First-principles data

We ran optB86b-vdW on SnCo₂Cr (space group #225) (remark: doubtful: it includes the strain energy of another functional's geometry) and found that its formation energy is 0.04 eV per atom.

When Rh₁₀SiGe₅ (space group #6) is calculated with r2SCAN meta-GGA, the formation energy is -0.52 eV per atom.

We ran HSE06+D3(BJ) on C₈H₈Br₄ (space group #14) (at 1 GPa) (remark: doubtful) and found that its electron effective mass m* is 1.97 m_0.

When VNiSi (space group P-62m) is calculated with DFT (PBEsol) (remark: not the ground state), the magnetic moment per atom is 0.17 μB/atom.

We ran DFT (PBEsol) on CdGeTeO6 (space group P312) (remark: without LO-TO splitting) and found that its highest-frequency Γ mode without LO–TO splitting is 688 cm⁻¹.

Experiment gives Mn2LaSr2O7 (bilayer Ruddlesden-Popper, tetragonal, type-A AFM, I4/mmm) an ordered moment of 2.63 μB (for Mn, 20 K, single crystal neutron diffraction). We ran WC on Mn₂LaSr₂O₇ (space group #107) (spins ferromagnetic) and found that its mean density of states in a window of roughly ±0.4 eV centred on EF is 0.121 states/eV per atom, its spin polarization near EF is 59.98 % and its largest on-site spin moment is 2.780 Bohr magnetons.

We ran r2SCAN meta-GGA on Y4ScSb5 (space group I4/m) and found that its lattice constant a is 9.721 Å, its lattice parameter c is 6.161 Å, its mass density is 5.758 g cm⁻³ and its mean nearest-neighbour distance is 3.033 Å.

When Fe₂WNb₃ (space group #123) (spins ferromagnetic) is calculated with HSE06 hybrid DFT (remark: doubtful: it includes the strain energy of another functional's geometry), the formation energy is 0.08 eV per atom.